Formula	Space group	Case	Theory	Result	measured
CuAl2-type FeZr2	-	-	r²SCAN	volume 19 Å³ per atom	volume 19.01 Å³/atom (diffraction)
Al4CuInO8	R3m	-	HSE06	calculated band gap 2.1 eV	-
BaCu3O4	Cmmm	+3% biaxial strain in the (010) plane	PET-OMat-S (machine-learned potential)	energy relative to the unstrained cell 11.61 meV/atom; mean in-plane stress, positive in tension 3.872 GPa	-
FIrS	P3m1	-	r2SCAN+D3(BJ)	calculated band gap 1.5 eV	-